Simulation summary

formula	space group	system	functional	remark	calculated VBM–CBM gap [eV]	experiment
Li4NCl	R-3m	-3% biaxial strain in the (0001) plane, other dimensions held	HSE06@PBE	-	2.74	-
WMoS4	Pm	-0.5% biaxial strain in the (001) plane	DFT-LDA	-	0.80	unstrained WMoS4 (alloy, P63/mmc): band gap = 1.4 eV (photoluminescence at ambient conditions)
Nb2Ti7	P-6m2	-	optB86b-vdW	-	0.00	-
InGaSSe	R3m	-	DFT-LDA	-	0.48	-
Sn3TiS8	R-3m	+1.5% (0001) biaxial strain	DFT-LDA	-	0.35	-
HfSnPb2O6	P4/mmm	-	r2SCAN+rVV10	-	2.86	-
In6P5As	C222	-	HSE06@PBE	-	1.16	-
InB2AlN4	P3m1	-	GW (G0W0 from PBE)	-	1.83	-
Pb3F5I	Cmc21	under 1.5 GPa	SCAN	-	3.53	-
HfPtSe4	P2/m	-	HSE06 hybrid DFT	-	0.52	-
YInAl2O6	R32	-3% biaxial strain in the (0001) plane	DFT-LDA	-	2.22	-
delafossite AgLuO2	R-3m	uniaxial [11-20] strain of +0.5%	DFT (PBEsol)	-	2.15	-
SnGe2Se3	Immm	-	DFT (PBEsol)	-	0.00	-
Cd2AsBr	R-3m	-	DFT (PBE)	-	0.00	-
TaTiSi2	P-6m2	uniaxial [001] strain of -1.2%	DFT (PBEsol)	-	0.00	-
In4N3Cl3	Cm	-	HSE06@PBE	doubtful: the step to a band edge, which was taken from another method's bands, may not hold here	0.41	-
Mo4S3Se5	P3m1	-0.8% (0001) biaxial strain	PBE0@PBE	-	1.59	-
MoTi2HfN4	P3m1	-	DFT (PBE)	-	0.00	-
Cd6S5Se	Cm	-	HSE06@PBE	-	1.90	-
Ga4SbN3	P-43m	in the Ga4AsN3 lattice	LAK	-	0.00	-
Mo2WNbS8	Pmm2	sheared by +3% between the [100] and [001] axes	r2SCAN+D3(BJ)	-	0.00	-
AlGa2InO6	Cm	+0.8% (001) biaxial strain	DFT (PBEsol)	-	2.22	-
2H-CuGaO2	P63/mmc	-	GW (G0W0 from PBE)	-	1.90	CuGaO2 (delafossite): optical gap = 3.6 eV (direct absorption edge)
Na2MgSe2	Ibam	+1.2% uniaxial strain along [001]	PBE0	-	3.78	-